First-principles data

| formula | symmetry | system | experimental value | theory | remark | result |
|---|---|---|---|---|---|---|
| Cr4Mo | I4/m | (110) slab, 9.1 Å film | - | r²SCAN+rVV10 | - | density of states within about 0.2 eV of the Fermi level 0.816 states/eV per atom |
| Ga2Co3V | P4/mmm | - | - | DFT (PBEsol) | - | bulk modulus 216 GPa |
| inverse Heusler CoFe2Ge | - | (110) slab, 4.0 Å film | - | hybrid DFT (HSE06) | - | largest spin moment on one atom 3.257 μB |
| CsK2RhO2 | I4/mmm | - | - | r²SCAN+D3(BJ)-ATM | - | largest spin moment on one atom 1.177 μB |
| ZrI2Cl | Amm2 | - | - | DFT (LDA) | - | calculated band gap 0.23 eV |
| Sn2NaKCl6 | R3 | - | - | hybrid DFT (HSE06) | - | calculated widest gap near the Fermi level 3.343 eV; calculated gap between filled and empty levels 3.343 eV |
| Al3Ga2Zr | C2/c | (001) slab, 15.6 Å film | - | TM | doubtful: it includes the strain energy of another functional's geometry | surface energy 1.15 J/m² |
| wurtzite-stannite copper cadmium germanium sulfide | Pmn21 | - | a = 7.702, b = 6.549, c = 6.293 Å (orthorhombic wurtzite-like, diffraction, on the paper's own axes) | DFT (r2SCAN) | - | lattice constant a 7.698 Å; lattice constant b 6.537 Å; lattice constant c 6.292 Å |
| Cu3VS3Se | R3m | As substituting for S, 1 in 12 | - | DFT (r2SCAN) | - | lattice constant a 7.755 Å; lattice constant c 9.259 Å; mean distance from the doped site to its 4 nearest neighbours 2.370 Å; change in volume per atom 0.787 % |
| In3P2As | Pmn21 | - | - | MACE-MPA-0 (machine-learned potential) | - | elastic Debye temperature 255.8 K |
| CuLuSrSe3 | Cmcm | Zr-on-Lu substitution, 1 in 6 | - | DFT (r2SCAN) | - | calculated widest gap near the Fermi level 0.680 eV; calculated gap between filled and empty levels 0.275 eV |
| A15 NiV3 | - | - | - | vdW-DF-cx | - | density of states within about 0.4 eV of the Fermi level 1.346 states/eV per atom |
| Pt4HfS2Se8 | - | Sb-on-Se substitution (site 6 of 8) in a sheet, 1 in 16 | - | DFT (r2SCAN) | - | lattice constant a 3.676 Å; lattice constant b 15.70 Å; height between the outermost atoms 3.367 Å; mean distance from the doped site to its 3 nearest neighbours 2.654 Å; change in area per atom -0.500 % |
| HgK2SeTe | P21/m | - | - | HISS+SOC | - | calculated smallest direct gap 1.746 eV; hole mass (harmonic mean over directions) 0.413 m_e |
| MnMoV2 | Fm-3m | (110) slab, 10.4 Å film | - | DFT (PBEsol) | - | density of states within about 0.2 eV of the Fermi level 0.913 states/eV per atom |
| Al3GaMg2O8 | R3m | - | - | DFT (r2SCAN) | - | formation energy -3.08 eV per atom |